compound	space group	system	method	remark	result	experiment
GeSi2N4	P21/m	-3.6% biaxial strain in the (001) plane	DFT-PBEsol	-	average in-plane stress (tensile positive) -16.23 GPa	-
Mg2GeZnO4	P4mm	-	DFT-PBE	-	volume per atom 11.9 Å³ per atom	-
orthorhombic As1 Cl1 Cu1 In1	I212121	+2% (100) biaxial strain, out-of-plane dimension fixed	DFT (LDA)	doubtful	average DOS within approximately ±0.2 eV of the Fermi level 0.029 states/eV per atom	-
monoclinic S4 Si1 Sn2	P21/c	+3% strain applied along the [010] axis	rev-vdW-DF2	doubtful	electron band mass 0.81 mₑ	-
trigonal magnesium tin nitride (MgSnN2)	P3m1	at the lattice parameters of MgGeN2	DFT-HSE06	-	theoretical VBM–CBM gap 1.40 eV	unstrained MgSnN2 (alloy, Fm-3m): band gap 2.3 eV
monoclinic Ir1 Os1 Se4	P2/m	at 3 GPa	optB88-vdW	-	average DOS within approximately ±0.2 eV of the Fermi level 0.953 states/eV per atom	-
beta1-NiZn	-	+3% equibiaxial strain in (001)	DFT-PBEsol	without LO-TO splitting	top zone-centre optical mode 273 cm-1	-
Cd5S3Te2	I-4m2	-	PBEsol+D3(BJ)	-	ΔEf -0.47 eV per atom	-
trigonal ordered Mg0.5Cd0.5Te	P3m1	-	HSE06@PBE	-	theoretical VBM–CBM gap 2.08 eV	-
3C-germanium carbide	-	-2.25% (110) biaxial strain, out-of-plane dimension fixed	DFT-PBEsol	-	average distance from each atom to its closest neighbor 1.939 angstrom; minimum first-shell coordination distance d_min of Ge 1.939 angstrom; distance from Ge to its farthest first-shell neighbor 1.954 angstrom	-
tetragonal Ba2 Hf1 S4	I4/mmm	-1.5% equibiaxial strain in (100)	DFT (LDA)	-	theoretical VBM–CBM gap 0.63 eV	-
WMoSe4	P-6m2	-	r2SCAN+rVV10	without LO-TO splitting	top zone-centre optical mode 354 cm-1	-
tetragonal As1 Ca4 O1 Sb1	I4mm	-	MACE-MPA-0 (machine-learned potential)	-	ΔEf -1.72 eV per atom	-
In6Se7	P21/m	-2% uniaxial strain along [100]	PET-OMAD-S (machine-learned potential)	-	volume per atom 25.1 Å³ per atom	unstrained In6Se7 (P21): volume 25.55 Å³/atom (diffraction)
thortveitite-type zinc pyrovanadate	-	-	DFT-PBEsol	-	theoretical smallest valence-to-conduction band gap at the same k-point 2.160 eV	-
monoclinic Ge1 S2 Sn1 Te2	Pm	at 1.5 GPa	PBE+D3(BJ)	-	volume per atom 23.6 Å³ per atom	-